Calculated properties

N12 gives a substitutional Bi impurity at the Sn site (5-fold site) in SrRh2Sn2 [#67] (1-in-12 replacement) (remark: doubtful: it includes the strain energy of another functional's geometry) a substitutional energy of 0.72 eV. MACE-MPA-0 (machine-learned potential) predicts that a substitutional Bi impurity at the As site (9-fold site) in SrRh6As4 [#187] (1-in-12 replacement) has a substitutional energy of 1.67 eV. HSE06 predicts that a neutral vacancy on the In sublattice (site 1 of 7) in In7NAs6 [#160] (calculated in a cell of 42 atoms) (remark: doubtful: a hybrid seldom loses a moment, so this one has probably kept a false state from its start) has a calculated energy gap between occupied and unoccupied states of 0.000 eV, a net spin magnetisation per cell of 0.000 μ_B and a maximum site-projected spin moment of 0.708 μ_B. PBEsol+DMFT predicts that TiTa2Ge6 [#21] has a highest long-lived on-site d-electron moment in the paramagnetic (PM) phase of 0.101 μ_B, a largest equal-time local magnetic moment of any d shell of 1.629 μ_B and a quasiparticle mass renormalisation of 1.041. PBEsol+DMFT gives B11 TiAu [P4/nmm] a highest long-lived on-site d-electron moment in the paramagnetic (PM) phase of 0.091 μ_B, a largest equal-time local magnetic moment of any d shell of 1.657 μ_B and a quasiparticle mass renormalisation of 1.157. HSE06 gives Ba2SrPd4Sn3 [#115] a DOS within ~0.4 eV of EF of 0.491 states/eV per atom. PBEsol gives the (10-11) surface of KCaBr3 [R-3] (12.5 Å film) an EA of 2.00 eV. HSE06 gives a substitutional Ga impurity at the Al site in TiMo5Al2 [#166] (1-in-8 replacement) a DOS within ~0.4 eV of EF of 0.861 states/eV per atom. HSE06 gives a substitutional Pd impurity at the Zn site in chalcopyrite-type ZnSnP2 (1-in-8 replacement) a calculated largest eigenvalue gap in the neighborhood of the Fermi level of 0.882 eV and a calculated energy gap between occupied and unoccupied states of 0.000 eV. In the lab, undoped ZnSnP2 (chalcopyrite, I-42d) shows a band gap of 1.64 eV (photoelectrochemical measurement). HSE03 predicts that CoPt2 [#139] has a DOS within ~0.2 eV of EF of 0.349 states/eV per atom, a spin polarization P close to the Fermi level of -11.26 % and a maximum site-projected spin moment of 2.396 μ_B. MS-B86bl predicts that a CoPtCu2(100) slab [#139] (thickness t = 7.3 Å) (remark: doubtful: it includes the strain energy of another functional's geometry) has a surface energy of 1.74 J/m^2. r2SCAN predicts that a substitutional Zr impurity at the Sc site (site 2 of 3) in Sc5GaN6 [#12] (1-in-15 replacement) has a substitutional energy of 0.20 eV. PBEsol+DMFT gives an atomically thin sheet of α-RuI3 [#148] (1-layer slab) a calculated band gap Eg of 0.00 eV. HSE06 gives AuSn5Sb4 [#139] a DOS within ~0.2 eV of EF of 0.460 states/eV per atom. r²SCAN+SOC gives a Pt3AuZn4(110) slab [#123] (thickness t = 4.0 Å) a DOS within ~0.2 eV of EF of 0.393 states/eV per atom. r2SCAN gives Au substituting for Ir in Ti2IrSi2 [P4/mbm] (1 in 8) an a-axis length of 6.125 Å, a c lattice constant of 3.904 Å, a ⟨d⟩ from the doped site to its 4 NNs of 2.444 Å and a volume change per atom of 0.484 %.